α-Li3N, (0001) plane strained biaxially by -1%
functional: r²SCAN
remark: without LO-TO splitting
maximum zone-center phonon frequency (no LO-TO splitting): 677 cm^-1

2H-CdI2 [P-3m1]
functional: LDA
remark: without LO-TO splitting
maximum zone-center phonon frequency (no LO-TO splitting): 137 cm^-1

CdZnTe2 [R3m], (0001) plane strained biaxially by -3%
functional: PET-OMat-S (machine-learned potential)
remark: without LO-TO splitting
maximum zone-center phonon frequency (no LO-TO splitting): 170 cm^-1

Nb6MoRh [Pmmm]
functional: MACE-MPA-0 (machine-learned potential)
remark: without LO-TO splitting
maximum zone-center phonon frequency (no LO-TO splitting): 233 cm^-1

ZnMoO4 [C2/c]
functional: rVV10
remark: without LO-TO splitting
maximum zone-center phonon frequency (no LO-TO splitting): 848 cm^-1
experimental value: ZnMoO4 (P2/c): highest zone-centre phonon = 878 cm⁻¹ (powder, FT-Raman)

TiHfCr [Imma]
functional: PBEsol
remark: without LO-TO splitting
maximum zone-center phonon frequency (no LO-TO splitting): 299 cm^-1

Co2CuPtIr2Si6 [Pm]
functional: MACE-MPA-0 (machine-learned potential)
remark: without LO-TO splitting
maximum zone-center phonon frequency (no LO-TO splitting): 454 cm^-1

Pd2Si [Fm-3m]
functional: vdW-DF3-opt1
remark: without LO-TO splitting
maximum zone-center phonon frequency (no LO-TO splitting): 318 cm^-1